DFT results

r2SCAN meta-GGA gives Ni12PdFe2Mn in R-3m an atomic volume of 11.2 Å³ per atom. DFT-LDA predicts that GaB3N2Sb2 in Pmm2 (remark: doubtful: it includes the strain energy of another functional's geometry) has a ΔHf of 0.34 eV/atom. GGA-PBEsol gives In4PN3 in P-43m an atomic volume of 17.6 Å³ per atom. HSE06 hybrid DFT predicts that Al2InScN4 in P3m1 (-3% biaxial strain in the (10-10) plane, other dimensions held) has a theoretical smallest valence-to-conduction band gap at the same k-point of 2.869 eV. Experimentally, CdO (Fm-3m) has a bulk modulus of 150 GPa (powder, high-pressure X-ray diffraction). DFT-LDA predicts that CdO in Fm-3m has a compression modulus of 163 GPa. PET-OMAD-S (machine-learned potential) gives LiRbH2 in P4/mmm a frequency of the lowest Γ-point optical mode (negative values denote imaginary frequencies) of -532.8 cm⁻¹. In the lab, VO2 (P42/mnm) shows a volume of 9.77 Å³/atom (diffraction). r2SCAN meta-GGA gives VO2(R) an atomic volume of 9.7 Å³ per atom. DFT-LDA predicts that InBN2 in P-6m2 has a ΔHf of 0.87 eV/atom. MACE-MPA-0 (machine-learned potential) gives ZnMgSiO4 in I212121 a frequency of the lowest Γ-point optical mode (negative values denote imaginary frequencies) of 91.15 cm⁻¹. WC predicts that Ni3PtSi4 in R3 (remark: doubtful: it includes the strain energy of another functional's geometry) has a ΔHf of -0.42 eV/atom. Experiment gives CsO2 (I4/mmm) at ambient pressure a highest zone-centre phonon of 1136 cm⁻¹ (single crystal, Raman). r2SCAN meta-GGA gives tetragonal CsO2 (at 2 GPa) (remark: without LO-TO splitting) a highest-frequency Γ mode without LO–TO splitting of 1202 cm⁻¹. GGA-PBEsol predicts that NbTiSi2 in Cmmm (-2.4% biaxial strain in the (001) plane) has a lattice parameter a of 3.450 Å, a cell parameter along the b axis of 4.377 Å, a cell parameter along the c axis of 7.703 Å, a volumetric mass density of 5.623 g/cc, a mean nearest-neighbour distance of 2.566 Å and a shortest Si–X distance (X in the first shell) of 2.547 Å. PET-MAD-S 1.6 (machine-learned potential) gives Ba2ZnH6 in I4/mmm a ΔHf of -0.46 eV/atom. In experiments on LuS (Fm-3m), the formation enthalpy is -416.6 kJ/mol, or -2.159 eV/atom (powder, 298 K, Knudsen effusion mass spectrometry with Gibbs-Duhem integration). GGA-PBEsol predicts that B1 LuS has a ΔHf of -1.95 eV/atom. GGA-PBEsol gives Ta2TiVB4 in P2/m a volumetric mass density of 9.360 g/cc, a mean nearest-neighbour distance of 2.209 Å, a lattice parameter a of 5.444 Å, a cell parameter along the b axis of 3.173 Å, a cell parameter along the c axis of 5.494 Å and a conventional unit-cell parameter β of 109.6 °. MACE-MPA-0+D3(BJ) (machine-learned potential) predicts that CdZn3S4 in P-43m has a GH of 24.80 GPa, a Young's modulus (Voigt–Reuss–Hill average) of 66.80 GPa, a C11 of 89.60 GPa, a C12 of 64.14 GPa and a C44 of 38.68 GPa.